Computed values

| formula | space group | system | functional | result | lab value |
|---|---|---|---|---|---|
| Br5 Pd1 Rb2 | P4/mmm, #123 | - | r2SCAN+rVV10 | density 4.14 g/cm³; decomposition energy (negative if stable) 7 meV/atom; atomisation energy per atom 2.91 eV/atom; DOS at E_F 0.09 per eV per atom | - |
| Ba2 Hf1 Se4 | Cmce, #64 | - | r2SCAN+D3 | ΔH_f -2.05 eV/atom | - |
| B2 Be1 C2 | Pmmn, #59 | - | r2SCAN+rVV10 | density 2.34 g/cm³; decomposition energy (negative if stable) 4 meV/atom; atomisation energy per atom 6.53 eV/atom | - |
| MoMnSn4 | I422 | - | r2SCAN | ΔH_f 0.04 eV/atom | - |
| Nb1 O3 Rb1 | I4/m, #87 | - | r2SCAN | volume per atom 29.4 Å^3/atom | Nb1 O3 Rb1 (P-1): volume 17.24 Å³/atom (diffraction) |
| H4 Na2 Pd1 | P4/mmm, #123 | - | HSE06 | volume per atom 13.1 Å^3/atom | - |
| F3 O1 P1 | P2_1/c, #14 | - | r2SCAN+D4 | E_latt 37.8 kJ mol⁻¹ | - |
| Be12 La1 Os1 | Fm-3c, #226 | - | r2SCAN+rVV10 | total magnetic moment per atom 0.00 μ_B/atom | - |
| Bi3 I2 Li1 O4 | Amm2, #38 | - | HSE06 | theoretical smallest direct band-gap energy E_g,dir 3.26 eV | - |
| Cd1 K2 Si1 Te4 | I-42m, #121 | - | r2SCAN+rVV10 | volume per atom 32.5 Å^3/atom | - |
| Cd1 Mg1 O6 Pt2 | R3, #146 | - | r2SCAN | ΔH_f -1.22 eV/atom | - |
| CuSe2O5 | C2/c | - | r2SCAN | total magnetic moment per atom 0.00 μ_B/atom | - |
| Li2 O3 Pt1 | C2/m, #12 | spin-restricted | r2SCAN | ΔH_f -1.50 eV/atom | - |
| Cr1 F6 K1 Ni1 | F-43m, #216 | - | r2SCAN+U | E(lowest non-FM order) − E(FM) 13 meV per magnetic atom | - |
| Ba1 Se1 | P6_3/mmc, #194 | - | HSE06 | theoretical bandgap 3.15 eV | Ba1 Se1 (NaCl type, Fm-3m): band gap 3.42 eV (single crystal, 2 K, indirect, X conduction band to Gamma valence band) |
| CsKSe | P4/nmm | - | HSE06 | theoretical bandgap 2.76 eV | - |
| B2 Be2 N5 P1 | C2, #5 | - | r2SCAN | ΔH_f -1.15 eV/atom | - |
| Cl3 Na1 V1 | P6_322, #182 | - | PBE | largest site-resolved magnetic moment 2.27 μ_B; J_s 0.00 T; E(lowest non-FM order) − E(FM) -198 meV per magnetic atom | - |
| O3 Pb1 Zr1 | R3c, #161 | - | PBE | theoretical bandgap 3.06 eV | - |
| Be1 Ga2 S4 | I-4, #82 | - | r2SCAN+rVV10 | volume per atom 18.9 Å^3/atom | - |
| H6 Re1 U2 | Fm-3m, #225 | - | PBE | volume per atom 10.5 Å^3/atom | - |
| B1 Mo1 Zn1 | Cmcm, #63 | - | r2SCAN | rigidity modulus 94 GPa; modulus of elasticity in tension 241 GPa | - |
| Mg1 Se3 Sn1 | P4_2/mnm, #136 | - | r2SCAN+rVV10 | total magnetic moment per atom 0.00 μ_B/atom | - |
| Cd3 Cs5 Tl10 | Amm2, #38 | - | r2SCAN+rVV10 | density 7.54 g/cm³; decomposition energy (negative if stable) 8 meV/atom; atomisation energy per atom 1.92 eV/atom; DOS at E_F 0.21 per eV per atom | - |